formula; space group; functional; result; measured
C14H17NO5; P21; r²SCAN+rVV10 shifted to the HSE06 gap; "refractive index extrapolated to infinite wavelength 1.67; optical permittivity ε_opt 2.79; n(589 nm) 1.70; zero-frequency electronic birefringence Δn(0) 0.120; birefringence at a wavelength of 589 nm 0.132; Abbe's number 34"; -
C24H16CuF6O4; P-1; r²SCAN+rVV10 shifted to the HSE06 gap; "refractive index extrapolated to infinite wavelength 1.78; optical permittivity ε_opt 3.18; n(589 nm) 1.85; zero-frequency electronic birefringence Δn(0) 0.477; birefringence at a wavelength of 589 nm 0.589; Abbe's number 13"; -
pyrochlore Cd2Os2O7; -; r²SCAN shifted to the HSE06 gap; "refractive index extrapolated to infinite wavelength 3.07; optical permittivity ε_opt 9.45; n(589 nm) 4.29; lowest photon energy with direct absorption coefficient α_dir ≥ 1 μm⁻¹ 1.88 eV; calculated absorption threshold measured from the band-gap energy 0.30 eV; lowest photon energy with direct absorption coefficient α_dir ≥ 10 μm⁻¹ 1.98 eV"; -
InSeI; P3m1; r²SCAN+rVV10 shifted to the HSE06 gap; "refractive index extrapolated to infinite wavelength 2.60; optical permittivity ε_opt 6.74; n(589 nm) 2.86; zero-frequency electronic birefringence Δn(0) 0.071; birefringence at a wavelength of 589 nm 0.047; lowest photon energy with direct absorption coefficient α_dir ≥ 1 μm⁻¹ 2.55 eV"; -
CoAs2O6; P-31m; r²SCAN+U shifted to the HSE06 gap; "refractive index extrapolated to infinite wavelength 1.96; optical permittivity ε_opt 3.83; n(589 nm) 1.99; zero-frequency electronic birefringence Δn(0) 0.064; birefringence at a wavelength of 589 nm 0.065; Abbe's number 41"; -
BeS; P4_2/mnm; r²SCAN shifted to the HSE06 gap; "refractive index extrapolated to infinite wavelength 2.18; optical permittivity ε_opt 4.77; n(589 nm) 2.24; zero-frequency electronic birefringence Δn(0) 0.022; birefringence at a wavelength of 589 nm 0.025; Abbe's number 32"; -
KPbIF2; Cmcm; r²SCAN shifted to the HSE06 gap with spin–orbit coupling; "refractive index extrapolated to infinite wavelength 1.95; optical permittivity ε_opt 3.79; n(589 nm) 2.03; zero-frequency electronic birefringence Δn(0) 0.070; birefringence at a wavelength of 589 nm 0.094; Abbe's number 16"; -
Tl3MnSb2S6; P-1; r²SCAN shifted to the HSE06 gap; "refractive index extrapolated to infinite wavelength 3.55; optical permittivity ε_opt 12.6; n(589 nm) 4.18; zero-frequency electronic birefringence Δn(0) 0.535; birefringence at a wavelength of 589 nm 0.594; lowest photon energy with direct absorption coefficient α_dir ≥ 1 μm⁻¹ 0.79 eV"; -
Sr(ClO4)2·9H2O; Cmcm; r²SCAN+rVV10 shifted to the HSE06 gap; "refractive index extrapolated to infinite wavelength 1.52; optical permittivity ε_opt 2.32; n(589 nm) 1.53; zero-frequency electronic birefringence Δn(0) 0.004; birefringence at a wavelength of 589 nm 0.004; Abbe's number 83"; -
NdCuO2; R-3m; r²SCAN shifted to the HSE06 gap; "refractive index extrapolated to infinite wavelength 2.05; optical permittivity ε_opt 4.21; n(589 nm) 2.14; zero-frequency electronic birefringence Δn(0) 0.133; birefringence at a wavelength of 589 nm 0.168; Abbe's number 16"; -
Ba3CeCr2O9; C2; r²SCAN+U shifted to the HSE06 gap; "refractive index extrapolated to infinite wavelength 2.34; optical permittivity ε_opt 5.46; n(589 nm) 2.53; zero-frequency electronic birefringence Δn(0) 0.160; birefringence at a wavelength of 589 nm 0.328; lowest photon energy with direct absorption coefficient α_dir ≥ 1 μm⁻¹ 2.68 eV"; -
CaPb3Br8; R-3m; r²SCAN+rVV10 shifted to the HSE06 gap; "refractive index extrapolated to infinite wavelength 2.10; optical permittivity ε_opt 4.43; n(589 nm) 2.20; zero-frequency electronic birefringence Δn(0) 0.058; birefringence at a wavelength of 589 nm 0.066; Abbe's number 17"; -
Sr4BiI5; C2/m; r²SCAN+rVV10 shifted to the HSE06 gap; "refractive index extrapolated to infinite wavelength 2.11; optical permittivity ε_opt 4.45; n(589 nm) 2.32; zero-frequency electronic birefringence Δn(0) 0.043; birefringence at a wavelength of 589 nm 0.204; lowest photon energy with direct absorption coefficient α_dir ≥ 1 μm⁻¹ 2.03 eV"; -
Ca2CoZrO6; P2_1/c; r²SCAN+U shifted to the HSE06 gap; "refractive index extrapolated to infinite wavelength 2.36; optical permittivity ε_opt 5.59; n(589 nm) 2.56; zero-frequency electronic birefringence Δn(0) 0.020; birefringence at a wavelength of 589 nm 0.030; Abbe's number 7.0"; -
AlPO4; P2_1; r²SCAN shifted to the HSE06 gap; "refractive index extrapolated to infinite wavelength 1.44; optical permittivity ε_opt 2.08; n(589 nm) 1.45; zero-frequency electronic birefringence Δn(0) 0.004; birefringence at a wavelength of 589 nm 0.004; Abbe's number 89"; "AlPO4 (P3221): electronic permittivity = 2.35 (along c, optical value quoted from Weber's handbook); AlPO4 (berlinite, hexagonal, P3121): refractive index = 1.529 (at 589 nm)"
HgCrF5; C2/c; r²SCAN+U shifted to the HSE06 gap; "refractive index extrapolated to infinite wavelength 1.62; optical permittivity ε_opt 2.62; n(589 nm) 1.64; zero-frequency electronic birefringence Δn(0) 0.068; birefringence at a wavelength of 589 nm 0.075; Abbe's number 42"; -